Computed values

[BLYP] orthorhombic neodymium gallate: unit-cell parameter a = 5.707 Å, unit-cell parameter b = 7.881 Å, unit-cell parameter c = 5.524 Å; vs expt.: a = 5.498 Å (295 K, X-ray Bond method, on the paper's own axes)
[optB86b-vdW] orthorhombic cobalt monophosphide: cell volume per atom = 11.4 Å³ per atom; vs expt.: volume = 11.66 Å³/atom (diffraction)
[MS2] CaFe2O4-type strontium indate: cell volume per atom = 13.3 Å³ per atom; vs expt.: volume = 13.10 Å³/atom (diffraction)
[DFT (LDA)] M'-yttrium tantalate [P2/c]: unit-cell parameter a = 5.062 Å, unit-cell parameter b = 5.348 Å, unit-cell parameter c = 5.240 Å, angle between the a and c axes = 96.60 degrees; vs expt.: a = 5.295, b = 5.46, c = 5.108 Å (M' monoclinic, 300 K, P2/a setting, powder XRD, on the paper's own axes)
[HSE06+D3] rock-salt magnesium sulfide: computed VBM–CBM gap = 3.93 eV
[DFT-PBE] L21 Mn2VAl: cell volume per atom = 12.3 Å³ per atom
[PET-OMAD, harmonic, on a structure that the potential relaxed and DFT didn't] γ-copper(I) bromide [F-43m]: zone-center transverse-optic mode frequency ωTO = 143 cm^-1; vs expt.: zone-centre TO phonon = 16.8 meV, or 136 cm⁻¹ (zincblende, 4 K)
[rev-vdW-DF2] CeCoIn5 [P4/mmm]: unit-cell parameter a = 4.612 Å, unit-cell parameter c = 7.529 Å; vs expt.: a = 4.62, c = 7.56 Å (powder X-ray diffraction)